DFT results

Task: estimate the r2SCAN+rVV10+SOC result for LaAu<sub>5</sub>F<sub>8</sub> [#119].
Answer: calculated E<sub>gap</sub> 0.68 eV

Q: What does HSE06 give for CdZn4Te5 [R3m]?
A: The calculated E<sub>gap</sub> is 1.85 eV.

Task: estimate the r2SCAN+D3(BJ)-ATM result for Cs2PdH6 [Fm-3m].
Answer: calculated E<sub>gap</sub> 3.72 eV

Q: What does PBEsol give for Hf<sub>3</sub>Fe<sub>2</sub>Ni [#123]?
A: The calculated E<sub>gap</sub> is 0.00 eV.

Q: What does SCAN give for NbIr<sub>3</sub> [#221] (uniaxially strained by +3% along [111])?
A: The calculated E<sub>gap</sub> is 0.00 eV.

Q: What does mBEEF give for Cd<sub>3</sub>ZnSe<sub>4</sub> [#160]?
A: The calculated E<sub>gap</sub> is 1.29 eV.

Task: estimate the HSE06 result for GaAl<sub>2</sub>Sb<sub>3</sub> [#31].
Answer: calculated E<sub>gap</sub> 1.56 eV

Q: What does PBEsol give for Al<sub>7</sub>P<sub>4</sub>Sb<sub>2</sub>As [#1]?
A: The calculated E<sub>gap</sub> is 1.15 eV.

Task: estimate the HISS result for Sr<sub>2</sub>ZnGa<sub>3</sub>Al<sub>4</sub> [#115].
Answer: calculated E<sub>gap</sub> 0.00 eV

When N2 (Pa-3) is measured, the optical gap is 8.5 eV (film, 6 K, VUV absorption).
Task: estimate the rev-vdW-DF2 result for α-nitrogen (N) (under 1.5 GPa).
Answer: calculated E<sub>gap</sub> 6.92 eV

Q: What does RS-DDH give for MgHg2ZnTe4 [P3m1] (+3.38% shear strain between [11-20] and [0001])?
A: The calculated E<sub>gap</sub> is 0.75 eV.

Q: What does PBEsol give for Ta2W3Ti2 [R-3m] (on the lattice of Ta2W3Mo2)?
A: The calculated E<sub>gap</sub> is 0.00 eV.

Q: What does HSE06 give for Pt<sub>6</sub>GaGe [#121]?
A: The calculated E<sub>gap</sub> is 0.00 eV.

Q: What does LAK give for Ga<sub>2</sub>AlN<sub>2</sub>P [#156] ((11-20)-plane biaxial strain: +2%)?
A: The calculated E<sub>gap</sub> is 0.00 eV.

Task: estimate the HSE06 result for AgAuS [#11].
Answer: calculated E<sub>gap</sub> 1.40 eV

Task: estimate the HSE06 result for AuAgBi<sub>4</sub> [#123].
Answer: calculated E<sub>gap</sub> 0.00 eV